Calculated properties

At the r2SCAN+rVV10 level, trigonal As2 Cl9 Cs3 (P-3m1) shows a volume per atom of 29.5 Å^3/atom.

At the r2SCAN+rVV10 level, monoclinic K1 Pb2 S3 Tl1 (P2₁/m) shows a volume per atom of 28.8 Å^3/atom.

According to r2SCAN, CdZrO3 (Pnma) has a volume per atom of 12.6 Å^3/atom.

According to r2SCAN, tetragonal Ba3 Cl2 In1 O5 Tl1 (I4mm) has a volume per atom of 19.6 Å^3/atom.

At the r2SCAN+rVV10 level, orthorhombic Ta5 Te2 W1 (Pmma) shows a volume per atom of 20.3 Å^3/atom.

At the r2SCAN level, tetragonal Ba1 Ru1 Si1 (P4/nmm) shows a volume per atom of 29.6 Å^3/atom.

At the PBE level, cubic Au4 Cs2 Si1 (F-43m) shows a volume per atom of 31.0 Å^3/atom.

At the r2SCAN level, trigonal Ag1 Ga1 P2 Se6 (P-31c) shows a volume per atom of 24.8 Å^3/atom. In experiments on it, the volume is 23.44 Å³/atom (diffraction).

According to r2SCAN, Hf2Co3Ni3Si4 (P6/mmm) has a volume per atom of 12.6 Å^3/atom.

According to HSE06, α-gadolinium sesquisulfide has a volume per atom of 22.2 Å^3/atom. As measured, Gd2S3 (Pnma) has a volume of 22.06 Å³/atom (293 K, diffraction).

According to HSEsol, K2NaGaAs2 (Ibam) has a volume per atom of 26.8 Å^3/atom. In experiments on it, the volume is 27.31 Å³/atom (diffraction).

According to rev-vdW-DF2, CuGaBr4 (P-42c) has a volume per atom of 28.6 Å^3/atom.

At the r2SCAN level, La2CoGeSb (P4/nmm) shows a volume per atom of 27.6 Å^3/atom.

At the r2SCAN level, cubic Mg3 O12 Sr3 W2 (Ia-3d) shows a volume per atom of 13.2 Å^3/atom.

According to LDA, MnBe3 (Pm-3m) has a volume per atom of 8.1 Å^3/atom.

At the r2SCAN+rVV10 level, orthorhombic S3 Sc1 U1 (Cmcm) shows a volume per atom of 20.9 Å^3/atom.

According to r2SCAN+rVV10, orthorhombic Ba1 Br6 Th1 (Pmma) has a volume per atom of 31.1 Å^3/atom.

According to r2SCAN, tetragonal Ba2 K1 Nb3 O10 (I4mm) has a volume per atom of 14.7 Å^3/atom.

At the PBE level, UHfTa2C4 (P63/mmc) shows a volume per atom of 12.3 Å^3/atom.

According to r2SCAN+U, rhombohedral Co1 Fe2 Hf1 O6 (R3) has a volume per atom of 10.8 Å^3/atom.

According to r2SCAN+rVV10, monoclinic C7 Ho3 Li5 N14 (C2/m) has a volume per atom of 12.6 Å^3/atom.

According to PBE, orthorhombic Ir3 Pa1 Pd2 Th2 (Cmcm) has a volume per atom of 20.8 Å^3/atom.

According to r2SCAN+rVV10, monoclinic Cs1 Mo3 Te6 (P2₁/m) has a volume per atom of 32.7 Å^3/atom.

At the r2SCAN+D3 level, Ca(OH)2 (Pca21) shows a volume per atom of 9.3 Å^3/atom. Measurements on Ca(OH)2 (P-3m1) find a volume of 10.96 Å³/atom (298 K, diffraction).